Simulation summary

ThSi2-type yttrium disilicide (ε_[100] = +3%, uniaxial) was studied in PET-OMat-S (machine-learned potential), where its V/N equals 19 A^3/atom. When unstrained YSi2 (P6/mmm) is measured, the volume is 17.53 Å³/atom (diffraction).